Calculated properties

According to DFT-PBEsol, Fe2Si in P-3m1 (-1.6% uniaxial strain along [0001]) has a DOS within ~0.2 eV of E_F of 0.570 states/eV per atom, a spin polarization near E_F of 53.40 %, a maximum atom-resolved spin moment of 2.504 μB, a magneto-crystalline anisotropy energy per atom (positive values indicate an easy axis) of -0.047 meV atom⁻¹, a magnetocrystalline anisotropy constant K (K > 0 for an easy axis) of -0.735 MJ/m³ and a μ_orb of the most magnetic element of 0.014 μB.
According to DFT (LDA), ScZn4As2 in P4_2/mnm (remark: doubtful: it includes the strain energy of another functional's geometry) has a ΔE_f of -0.10 eV/atom.
At the MACE-MPA-0 (machine-learned potential) level, SbRuO3 in Pm-3m shows a modulus of rigidity (Hill average) of 21.34 GPa, a VRH Young's modulus of 61.81 GPa, an elastic stiffness constant C11 of 272.3 GPa, an elastic stiffness constant C12 of 163.5 GPa, an elastic stiffness constant C44 of 10.04 GPa and a Poisson's ratio (Voigt–Reuss–Hill average) of 0.448.
At the WC level, cubic BaTiO3 shows a modulus of rigidity (Hill average) of 115.7 GPa, a VRH Young's modulus of 284.2 GPa, an elastic stiffness constant C11 of 309.0 GPa, an elastic stiffness constant C12 of 106.9 GPa and an elastic stiffness constant C44 of 126.7 GPa. In the lab, BaTiO3 (Pm-3m) shows a Young's modulus of 120 GPa (cubic, ceramic, above Tc), a C11 of 214 GPa (cubic), a C12 of 140 GPa (cubic) and a C44 of 108 GPa (cubic, single crystal, paraelectric phase). In the lab, BaTiO3 (tetragonal, P4mm) shows a shear modulus of 67 GPa (polycrystal, 293 K).
According to rVV10, C8H6BrN in P-1 has a volume of 11.3 Å³/atom. As measured, C8H6BrN (P-1) has a volume of 12.22 Å³/atom (296 K, diffraction).
At the DFT-HSE06 level, Zr6RuCd2 in P-62m shows a DOS within ~0.2 eV of E_F of 0.707 states/eV per atom, a modulus of rigidity (Hill average) of 36.05 GPa, a VRH Young's modulus of 96.25 GPa, an elastic stiffness constant C11 of 148.3 GPa, an elastic stiffness constant C12 of 81.68 GPa and an elastic stiffness constant C13 of 64.99 GPa.
According to r2SCAN+D3(BJ), ZrScTi2V2Ru2 in P-4m2 has a DOS within ~0.4 eV of E_F of 0.544 states/eV per atom and a maximum atom-resolved spin moment of 2.398 μB.
At the DFT-r2SCAN level, Sr4AgCu3 in Pmm2 (-0.5% uniaxial strain along [100]) shows a theoretical band gap of 0.00 eV.
According to OFR2, TiAl3-type VPt3 has a volume of 14.5 Å³/atom. Experiment gives it a volume of 14.58 Å³/atom (diffraction).
According to optB88-vdW, Ti2Ru7 in Fmmm (+1% uniaxial strain along [001]) has a DOS within ~0.2 eV of E_F of 1.280 states/eV per atom.
At the TM level, Sr4Zr3O10 in I4/mmm (+2% uniaxial strain along [100]) shows an electron effective mass of 0.53 mₑ.
At the DD-RSH-CAM level, C9H8ClNO3 in P-1 (at 3 GPa) shows a theoretical band gap of 5.69 eV.
At the r2SCAN+D3(BJ)-ATM level, Hf4VSSe9 in P3m1 (on the lattice of Hf4ZrSSe9) shows a DOS within ~0.4 eV of E_F of 0.203 states/eV per atom, a spin polarization near E_F of 70.43 % and a maximum atom-resolved spin moment of 1.542 μB.
At the DFT-r2SCAN level, MnGaO3 in P6_3/mmc shows a total magnetic moment per atom of 0.80 μB/atom.
According to optPBE-vdW, FeCoNi2 in I4/mmm (+2.4% biaxial strain in the (001) plane, other dimensions held) has a total magnetic moment per atom of 1.42 μB/atom.
At the r2SCAN+D3(BJ) level, 3R-TaSe2 in R3m (at 6 GPa) shows a lattice constant a of 3.382 angstrom, a c-axis lattice parameter of 18.15 angstrom, a theoretical density of 9.394 g/cm3, a mean nearest-neighbour distance of 2.563 angstrom, a minimum distance from Ta to its nearest neighbors of 2.561 angstrom and a first-shell Ta bond distance (max.) of 2.567 angstrom. Experiment gives TaSe2 (3R, R3m) at ambient pressure a = 3.437 Å and a density of 8.6 g/cm³.
At the DFT-HSE06 level, Cu2ZnSiSe4 in Pmn21 shows a volume of 21.5 Å³/atom.
According to DFT-r2SCAN, ZnSi2O5 in C2/c has a ΔE_f of -2.62 eV/atom.
According to DFT-PBEsol, WTi4 in C2/m has a volume of 16.2 Å³/atom.
At the DFT-HSE06 level, Rb2GeBr2I2 in I4/mmm (-2% biaxial strain in the (001) plane) shows a lattice constant a of 5.425 angstrom, a c-axis lattice parameter of 18.67 angstrom, a theoretical density of 3.972 g/cm3, a mean nearest-neighbour distance of 3.089 angstrom, a minimum distance from Ge to its nearest neighbors of 2.713 angstrom and a first-shell Ge bond distance (max.) of 3.033 angstrom.
At the DFT-r2SCAN level, Cu2ZnGeS4 in Ama2 shows a first-shell S bond distance (max.) of 2.479 angstrom.
At the DFT-PBEsol level, SrCu4Sn in F-43m shows a modulus of rigidity (Hill average) of 38.71 GPa, a VRH Young's modulus of 101.8 GPa, an elastic stiffness constant C11 of 128.8 GPa, an elastic stiffness constant C12 of 72.88 GPa, an elastic stiffness constant C44 of 48.14 GPa and a Poisson's ratio (Voigt–Reuss–Hill average) of 0.315.
According to MACE-MPA-0+D3(BJ) (machine-learned potential), MgSn5O6 in P4mm has a ΔE_f of -1.64 eV/atom.
At the DFT-PBEsol level, LaRuVSi2 in I-4m2 shows a ΔE_f of -0.67 eV/atom.
According to DFT-PBEsol, Cu4Ge in P4/nbm (remark: doubtful) has a DOS within ~0.2 eV of E_F of 0.250 states/eV per atom.
According to DFT-r2SCAN, LaCoC2 in P4/nmm (on the lattice of ScCoC2) has a reflectance at 589 nm of 57.06 %, a real refractive index (589 nm) of 2.845, an imaginary refractive index (589 nm) of 3.423, a real refractive index (193 nm) of 2.228 and an imaginary refractive index (193 nm) of 1.838.
According to MS-B86bl, In2Cu2BiSb in P-4m2 (at 2 GPa) (remark: doubtful: the k-mesh, or the interpolation on it, may be too coarse) has a DOS within ~0.2 eV of E_F of 0.492 states/eV per atom.
At the DFT-r2SCAN level, La2Ag2Cu in C2/m shows a ΔE_f of -0.23 eV/atom.
According to vdW-DF2, In4AlP3Sb2 in I-4m2 has a volume of 31.3 Å³/atom.
At the BEEF-vdW level, TiGeO4 in I-4 (+1.5% biaxial strain in the (001) plane, other dimensions held) (remark: doubtful) shows a hole effective mass m_h* harmonically averaged over directions of 3.115 mₑ.
At the DFT-HSE06 level, La2SnO in P4/nmm (remark: doubtful: it includes the strain energy of another functional's geometry) shows a ΔE_f of -2.03 eV/atom.
According to LAK, HfRhAgSn in F-43m has a volume of 18.7 Å³/atom.